| Formula | Symmetry | Case | observed | Theory | Computed lowest direct band-gap energy E_dir [eV] |
|---|---|---|---|---|---|
| tetragonal BaCaTe2 | No. 123 | at the lattice parameters of SrCaTe2 | - | GGA-PBEsol | 1.105 |
| rhombohedral K3SbTe3 | No. 160 | - | - | MGGAC | 1.544 |
| trigonal BTe | No. 164 | - | - | CAM-B3LYP | 6.290 |
| trigonal ScInGaN3 | No. 156 | at 3 GPa | - | r²SCAN | 2.305 |
| KAuS | Pnma | - | - | B3PW91 | 3.533 |
| BN | F-43m | +2.25% shear strain between [110] and [001] | BN (hexagonal layered, P63/mmc): smallest direct gap 6.36 eV (film, 300 K, photocurrent excitation spectroscopy) | HSE06 | 10.11 |
| monoclinic Na2Li2HfO4 | No. 12 | - | - | RS-DDH+SOC | 6.250 |
| MoO3-II | P21/m | - | MoO3 (orthorhombic alpha-MoO3, Pnma): smallest direct gap 3.2 eV (nanostructure, diffuse reflectance spectroscopy) | r2SCAN+rVV10 | 3.201 |
| Ga2SnTe | I-42d | - | - | B1WC | 0.768 |
| Na3As-type sodium antimonide | - | - | band gap 1.1 eV (hexagonal, n-type photocathode) | LDA (VWN) | 0.354 |
| hexagonal gallium nitride | - | uniaxial strain ∥ [1-100]: +2.4% | unstrained GaN (wurtzite, P63mc): band gap 3.4 eV (at Γ) | GGA-PBEsol | 1.757 |
| 3R-molybdenum diselenide | - | uniaxial strain ∥ [1-100]: +1% | unstrained MoSe2 (P63/mmc): smallest direct gap 1.47 eV (single crystal, optical absorption) | LDA | 1.529 |